PBEsol predicts that orthorhombic Ba4Sr6CoPd [Pmmm, No. 47] has a density of 3.690 g cm⁻³, a mean nearest-neighbor separation of 3.380 Å, a cell parameter a of 4.378 Å, a cell parameter along the b axis of 5.865 Å, a unit-cell edge length c of 21.74 Å and a mean bond length between the Co site and its 6 nearest neighbours of 2.928 Å.

rev-vdW-DF2 gives trigonal TaW2SnS8 [P3m1, No. 156] (+2% uniaxial strain along [11-20]) a mean atomic volume of 19.5 Å³/atom.

HSE06 gives VWB4 [Pmma] a K0 of 332 GPa.

HSE06 predicts that tetragonal Sr2ZrPt3Sb4 [P-4m2, No. 115] has a mean atomic volume of 24.2 Å³/atom.

r²SCAN predicts that rhombohedral Rh2Li3 [R-3m, No. 166] (at 4 GPa) has a mean atomic volume of 14.1 Å³/atom.

PBEsol gives monoclinic Hg3STe2 [C2, No. 5] (C2 order with 38% unlike pairs) a mean atomic volume of 28.1 Å³/atom.

optPBE-vdW gives cubic Sr2ScRuO6 [Fm-3m, No. 225] (remark: not the ground state) a D(E) averaged from about 0.4 eV below to about 0.4 eV above EF of 0.257 states/eV per atom, a spin polarisation in the vicinity of the Fermi level of 26.68 % and a largest atomic spin magnetic moment of 1.776 μB. As measured, Sr2ScRuO6 (P21/c) has an ordered moment of 1.97 μB (for Ru, 3 K, neutron powder diffraction).

r²SCAN+D3(BJ) predicts that C5H5NTe3 [P-1] has a cell parameter a of 4.461 Å, a cell parameter along the b axis of 7.213 Å, a unit-cell edge length c of 13.60 Å, a density of 3.679 g cm⁻³, a mean nearest-neighbor separation of 1.398 Å and a smallest first-neighbour distance of carbon of 1.086 Å.

r²SCAN gives D022 NbNi3 (-1.5% biaxial strain in the (001) plane) a cell parameter a of 3.551 Å, a unit-cell edge length c of 7.534 Å, a density of 9.403 g cm⁻³, a mean nearest-neighbor separation of 2.511 Å, a smallest first-neighbour distance of nickel of 2.511 Å and a longest Ni–neighbour distance in the first coordination sphere of 2.588 Å. Experiment gives unstrained NbNi3 (D022, I4/mmm) a = 3.62, c = 7.41 Å.

PBEsol+DMFT gives tetragonal V5Se4 [I4/m, No. 87] (at 12 GPa) a largest local d moment surviving at long times in the paramagnet of 0.245 μB, a max. d-shell μ_inst of 1.871 μB and a quasiparticle mass renormalization of 1.320.

r²SCAN predicts that MnCu4Al5 [P4/mmm] (-1.5% biaxial strain in the (100) plane) has a spin polarisation in the vicinity of the Fermi level of -10.28 % and a largest atomic spin magnetic moment of 2.515 μB.

PBEsol gives monoclinic Ti3Si5Ge [C2, No. 5] a D(E) averaged from about 0.2 eV below to about 0.2 eV above EF of 0.420 states/eV per atom.

LDA predicts that orthorhombic Cu2CdTiSe4 [Amm2, No. 38] (remark: doubtful: it includes the strain energy of another functional's geometry) has an E − E(I-42m ordering) of 62.43 meV per atom.

PET-OMat-S (machine-learned potential) predicts that rhombohedral CsCrSe2 [R-3m, No. 166] (remark: without LO-TO splitting) has a highest-frequency Γ mode without LO–TO splitting of 239 cm^-1.

r²SCAN gives orthorhombic KAgO2 [Pmmm, No. 47] (-3% biaxial strain in the (001) plane, other dimensions held) a me* of 0.73 m_0.

r²SCAN predicts that trigonal SrRuFeO6 [P-31c, No. 163] (-3% biaxial strain in the (0001) plane) has a net magnetic moment μ of 0.67 Bohr magnetons per atom.

rMGGAC predicts that trigonal HfZrVS6 [P312, No. 149] has a largest atomic spin magnetic moment of 1.098 μB.

MACE-MPA-0+D3(BJ) (machine-learned potential) predicts that tetragonal ZnIn2GeN4 [I-42m, No. 121] has a K0 of 129 GPa.

HSE06 predicts that Ru5Mo3 [P4/mmm] has an E_form of 0.21 eV/atom.

PBE+U gives orthorhombic Eu3Rh8B6 [Fmmm, No. 69] an E_form of -0.58 eV/atom.

r²SCAN predicts that trigonal Ga3B3As4Sb2 [P3m1, No. 156] (-3.6% biaxial strain in the (0001) plane) has a cell parameter a of 3.675 Å, a unit-cell edge length c of 19.32 Å, a density of 5.768 g cm⁻³, a mean nearest-neighbor separation of 2.250 Å, a longest Sb–neighbour distance in the first coordination sphere of 2.518 Å and a relative change in the (0001) interplanar spacing of 1.966 %.

PBEsol predicts that tetragonal ZrNi2Si2 [I4/mmm, No. 139] (+1% biaxial strain in the (100) plane) has a D(E) averaged from about 0.2 eV below to about 0.2 eV above EF of 0.613 states/eV per atom, a strain energy per atom of 2.552 meV per atom and a half-trace of the in-plane stress tensor (compression negative) of 2.977 GPa.

PBEsol predicts that CsMnBr3 [Pm-3m] has a net magnetic moment μ of 0.00 Bohr magnetons per atom.

TASK gives tetragonal Na2ZnSiS4 [I-4, No. 82] (at 2 GPa) a direction-averaged hole mass mh (harmonic mean) of 0.855 m_0.

rev-vdW-DF2 predicts that orthorhombic sulfur dioxide [Aea2, No. 41] (+1.6% uniaxial strain along [100], other dimensions held) has a median energy of optical excitations of 8.492 eV, a strain energy per atom of -0.124 meV per atom and a stress along the uniaxial loading direction (positive for tension) of 0.271 GPa.

r²SCAN gives tetragonal MgCdTeSe [P4/mmm, No. 123] a mean atomic volume of 24.7 Å³/atom.

GW (G0W0 from HSE06) gives HfAl2F8 [C2/m] (-1% biaxial strain in the (010) plane) a theoretical direct band gap of 6.714 eV.

HSE06 gives orthorhombic TiNbNi2Al4 [Pmm2, No. 25] a theoretical band gap Eg of 0.00 eV.

HSE06 predicts that orthorhombic ZrTaV6 [Amm2, No. 38] has a D(E) averaged from about 0.2 eV below to about 0.2 eV above EF of 0.828 states/eV per atom.

r²SCAN gives vacancy-ordered double perovskite Rb2SeBr6 [Fm-3m, No. 225] (+2.4% uniaxial strain along [111], other dimensions held) (remark: doubtful) a direction-averaged hole mass mh (harmonic mean) of 1.173 m_0.

HSE06+D3(BJ) predicts that GeGaSbSe [P3m1] has a theoretical band gap Eg of 0.47 eV.

OFR2 gives cubic PtIr3Al4 [Im-3m, No. 229] an E_form of -0.91 eV/atom.